Simulation summary

rhombohedral Li$_2$Pd$_3$SN$_8$ [R$\bar{3}$m] by RPBE (remark: doubtful: it includes the strain energy of another functional's geometry) → formation enthalpy 0.97 eV per atom
tetragonal LaIr$_2$As$_2$ [P4/nmm], (100) slab, 4.3-Å-thick slab by PW91 → WF 4.04 eV
trigonal Ta$_2$NbSi$_9$C$_{12}$ [P31m] by SevenNet-l3i5 (machine-learned potential) → formation enthalpy -0.12 eV per atom
fluorite-type MgF$_2$ by PBE+D3 → frequency of the highest optical mode at Γ in the computed cell 459.9 1/cm
1T-PtSe$_2$ by PET-OMAD-S (machine-learned potential) (remark: doubtful: it includes the strain energy of another functional's geometry) → formation enthalpy -0.41 eV per atom
Cs2PtC2 [P-3m1] by PBEsol → unit-cell edge length a 5.598 Å, c lattice constant 5.198 Å, ρ$_{calc}$ 5.707 g cm⁻³, average nearest-neighbor distance 2.214 Å, shortest interatomic distance 1.276 Å [experimental value: a = 5.63, c = 5.229 Å (diffraction)]
cubic W$_6$CoIr [Pm$\bar{3}$] by PBE → density of states N(E) averaged over approximately E$_F$ ± 0.4 eV 1.102 states/eV per atom, spin polarisation in the vicinity of the Fermi level -5.37 %, maximum site-projected spin moment 0.741 μB
MgFeB4 [P6/mmm], (11-20) surface, 9.0 Å film by PBE → average nearest-neighbor distance 1.914 Å, film thickness measured between the outermost atomic centers 7.589 Å, shortest interatomic distance 1.659 Å
rhombohedral InCo$_3$BiS$_2$ [R$\bar{3}$m], Sn$_\text{Bi}$ defect, substituted fraction x = 1/4 by LDA → density of states N(E) averaged over approximately E$_F$ ± 0.4 eV 0.579 states/eV per atom, spin polarisation in the vicinity of the Fermi level 1.83 %, M$_{tot}$ per cell 1.996 μB, maximum site-projected spin moment 0.190 μB
KAlTi2O6 [Amm2], (110) surface, 4.3 Å film by PBEsol → ionization energy 6.32 eV
L10 PdAu [P4/mmm], (110) surface, 10.0 Å film by r²SCAN (remark: doubtful: it includes the strain energy of another functional's geometry) → surface energy 1.42 J m-2
NbWS3Se [P3m1], neutral S-on-W antisite, 24-atom cell by PBE+D3(BJ) (remark: doubtful) → density of states N(E) averaged over approximately E$_F$ ± 0.4 eV 0.540 states/eV per atom
orthorhombic Hg$_2$ZnSeTe$_2$ [Imm2], (100) slab, 8.8-Å-thick slab by PBE+D3(BJ) (remark: doubtful: it includes the strain energy of another functional's geometry) → surface energy 0.30 J m-2
orthorhombic CdZnSe$_2$ [Pmn2$_1$] by PBE → atomic volume 26.5 Å3/atom
orthorhombic KAuS [Cmcm], (100) slab, 15.7-Å-thick slab by r²SCAN → average nearest-neighbor distance 2.609 Å, film thickness measured between the outermost atomic centers 12.74 Å, shortest interatomic distance 2.318 Å
Cu by PBEsol → unit-cell edge length a 3.564 Å, ρ$_{calc}$ 9.322 g cm⁻³, average nearest-neighbor distance 2.520 Å, shortest interatomic distance 2.520 Å [experimental value: a = 3.61 Å (fcc, 298 K), density 8.95 g/cm³ (native copper)]
Sc2InY2N5 [Immm], (010) surface, 7.0 Å film by PBEsol → ionization energy 3.72 eV
monoclinic Ga$_3$Te$_2$Se [Cm], 2D sheet, 1-layer slab by PBE+D3(BJ) → ionization energy 5.10 eV
trigonal NbMoSe$_4$ [P$\bar{3}$m1] by PBE+D3(BJ) (remark: doubtful) → density of states N(E) averaged over approximately E$_F$ ± 0.4 eV 0.385 states/eV per atom
YFe3 [R-3m], Co substituting for Fe (site 1 of 3), 11.1% Co by LDA → density of states N(E) averaged over approximately E$_F$ ± 0.4 eV 1.224 states/eV per atom, spin polarisation in the vicinity of the Fermi level -18.31 %, M$_{tot}$ per cell 12.94 μB, maximum site-projected spin moment 1.819 μB
tetragonal Cu$_2$FeSnSe$_4$ [I$\bar{4}$2m], neutral V$_\text{Sn}$ defect, supercell size: 32 atoms, reference: pure elements by PBEsol → energy of formation 1.80 eV
Si [P-1], P substituting for Si (site 2 of 4), 1 in 32 by GFN1-xTB (tight binding) → theoretical width of the largest electronic gap close to E$_F$ 0.281 eV, theoretical E$_{LUMO}$ − E$_{HOMO}$ 0.000 eV [experimental value: undoped Si (diamond cubic, Fd-3m): band gap 1.1 eV]
rhombohedral Sb$_2$Se$_2$Te [R$\bar{3}$m], 2D sheet, 2-layer-thick film by PBE+D3(BJ) → ionization energy 5.09 eV
CdCl2-type CdBr$_2$ [R$\bar{3}$m], neutral Br$_\text{i}$ defect, Br-rich limit, 36-atom supercell by PBE+D3(BJ) → energy of formation 1.50 eV
TiFe, thin film exposing the (110) face, thickness of about 12 Å, with substitution of the outermost Fe by Cr by PBEsol → theoretical band gap 0.00 eV
cubic Ru [Fm$\bar{3}$m], (001) slab, 5.6-Å-thick slab by PBE → density of states N(E) averaged over approximately E$_F$ ± 0.2 eV 1.808 states/eV per atom
Ge2SeTe [P21/m], sheet, 1 layer by SevenNet-l3i5 (machine-learned potential) (remark: doubtful: it includes the strain energy of another functional's geometry) → formation enthalpy -0.11 eV per atom
trigonal Au$_2$Cu [P$\bar{3}$m1], (0001) slab, 6.6-Å-thick slab by PW91 (remark: doubtful: the k-mesh, or the interpolation on it, may be too coarse) → density of states N(E) averaged over approximately E$_F$ ± 0.2 eV 0.298 states/eV per atom
hexagonal MgSnN$_2$ [P$\bar{6}$m2], neutral V$_\text{Sn}$ defect, supercell size: 32 atoms, reference: pure elements by PET-OMAD-S (machine-learned potential) → energy of formation 6.81 eV
Li5PCl2 [P2/m], neutral Li vacancy (site 3 of 5), 32-atom cell by r2SCAN+D4 (remark: doubtful) → M$_{tot}$ per cell 0.333 μB, maximum site-projected spin moment 0.039 μB
4H-SnS2 [P63mc], neutral S vacancy (site 2 of 2), 24-atom cell by PBE+D3(BJ) → mean outward NN displacement Δr around the defect 0.003 Å, largest displacement of a host atom 0.719 Å
monoclinic Hf$_2$SSe$_2$Te [Pm], 2D sheet, 1-layer slab by rev-vdW-DF2 → formation enthalpy -1.22 eV per atom